First-principles data

compound, space group, system, theory, remark, result, lab value
C30H32N2O2, P-1, at 1 GPa, rVV10, -, softest optical mode frequency at q = 0 (negative if unstable) 53.98 1/cm, -
Bi2O2Se, "I4/mmm, no. 139", -, r²SCAN, -, hole effective mass (harmonic mean over directions) 0.513 m_0, "hole mass 0.3 m_e (single crystal, transverse, ARPES)"
Pu2O2S, "P-3m1, no. 164", "+2.4% uniaxial strain along [0001], other dimensions held", PBEsol, doubtful, calculated VBM–CBM gap 0.00 eV, -
Zn3MgSe3Te, "R3m, no. 160", -, r²SCAN, -, mean atomic volume 25.1 Å^3/atom, -
LaCmBr3Cl3, P-6, +3% uniaxial strain along [11-20], HSE06, -, highest spin magnetic moment among all atomic sites 6.788 μ_B, -
AlAuS2, "R3m, no. 160", -, HSE06, -, mass density 6.563 g cm⁻³; avg. NN distance rNN 2.360 Å; a-axis lattice constant 3.504 Å; avg. NN distance at the Au site (4 neighbors) 2.677 Å, -
AgSc5S8, "F-43m, no. 216", -, HSE06, -, mean atomic volume 22.1 Å^3/atom, -
alpha-N, "Pa-3, no. 205", started as P213, rev-vdW-DF2, doubtful: two programs disagree under rev-vdW-DF2, mean atomic volume 21.4 Å^3/atom, -
Ni2SiS4, "Fd-3m, no. 227", -, PBEsol, -, mean atomic volume 15.4 Å^3/atom, -
Ti2SrEuO6, "I-42m, no. 121", at 6 GPa, PBEsol, -, calculated VBM–CBM gap 0.00 eV, -
Cr3Ti2Hf2N7, "R3m, no. 160", -, vdW-DF, -, magnetization M 0.43 Bohr magnetons per atom, -
SnCo2Mn, "Fm-3m, no. 225", +0.5% biaxial strain in the (111) plane, MACE-MPA-0 (machine-learned potential), -, strain-induced change in total energy 0.757 meV/atom; average in-plane stress (tensile positive) 1.792 GPa, -
AgNa2P, "Cmcm, no. 63", -, LDA, -, calculated VBM–CBM gap 0.57 eV, -
HfFe6Ir, P4/mmm, -, WC, -, mean density of states in a window of roughly ±0.2 eV centred on EF 0.743 states/eV per atom; DOS spin polarization near EF 0.75 %; highest spin magnetic moment among all atomic sites 2.552 μ_B; orbital moment m_orb of the most strongly magnetic element 0.089 μ_B, -
Ni3Ti5, "P4/mmm, no. 123", -, SevenNet-0 (machine-learned potential), -, mean atomic volume 14.1 Å^3/atom, -
Ni6CoFe, "Cmcm, no. 63", "+1% biaxial strain in the (010) plane, other dimensions held", r²SCAN, -, mean density of states in a window of roughly ±0.4 eV centred on EF 0.866 states/eV per atom; DOS spin polarization near EF -68.50 %; highest spin magnetic moment among all atomic sites 3.214 μ_B; strain-induced change in total energy 3.120 meV/atom; average in-plane stress (tensile positive) 4.457 GPa, -